First-principles data

HISS run on Nb2CuAl3 (P63/mmc, hexagonal), Pd-for-Cu substitution, dopant: Pd, 25% finished: N(E) within ~0.4 eV of E_F = 0.232 states/eV per atom
HSE run on CuCNS (P63mc), Zr substituting for Cu, 1 in 8 finished: calculated width of the largest electronic gap close to E_F = 1.369 eV, calculated energy gap between occupied and unoccupied states = 1.054 eV, net spin magnetic moment per cell = 3 Bohr magnetons, maximum local spin moment = 1.290 Bohr magnetons [lab value: undoped CuCNS (P63mc): band gap = 3.6 eV]